- NiPtGe₂ (nickel platinum germanide) in #11: DFT (r2SCAN) shear modulus 65 GPa, Young's modulus 172 GPa
- P₂Cl₄ in #2: DD-RSH-CAM calculated excess of the least direct gap over the band gap by DD-RSH-CAM 0.22 eV
- Mg-Pt compound MgPt in #198: DFT (r2SCAN) energy of formation -0.8 eV/atom; vs measured: formation enthalpy = -157 kJ/mol, or -0.816 eV per atom (give or take 0.022, at 298 K, by solution calorimetry)
- Y₂WO₆ (yttrium tungsten oxide) in #136: DFT (r2SCAN) mean voltage with Li down to 0.05 V 1.23 V, capacity for Li down to 0.05 V 351 mAh/g, change of volume with Li down to 0.05 V 34 %
- Rb2Ba6Sb5HO in I4/mcm: hybrid DFT (HSE06) calculated least direct gap 1.62 eV
- Zr-Rh-Sn compound ZrRhSn in #190: DFT (r2SCAN) net moment 0.0 μB/atom
- Hf₃SnO₈ (hafnium tin oxide) in #3: DFT (r2SCAN) energy of formation -3.3 eV/atom
- GaSiO₃ in #162: DFT (r2SCAN) energy of formation -2.5 eV/atom
- blue gold (AuIn₂): DFT (r2SCAN) shear modulus 23 GPa, Young's modulus 61 GPa
- orthorhombic CaSnO₃: DFT (r2SCAN) density 5.55 g/cm³, energy above competing phases -23 meV/atom, cohesive energy 5.25 eV/atom; vs measured: density = 5.572 g/cm³ (perovskite type, X-ray cell volume)
- HfTa₃N₆ (hafnium tantalum nitride) in #11: DFT (r2SCAN) shear modulus 178 GPa, Young's modulus 452 GPa
- Sc-Co compound Sc₃Co₂ in #12: DFT-PBEsol energy of formation -0.3 eV/atom
- NbCuSi in P4/nmm: DFT (r2SCAN) bulk modulus 195 GPa
- antiperovskite MgCo₃C: DFT (r2SCAN) volume 11 Å³/atom
- LiBH₃ in #14: hybrid DFT (HSE06) calculated least direct gap 6.80 eV
- LuNiC2 in Amm2: DFT (r2SCAN) calculated band gap 0.0 eV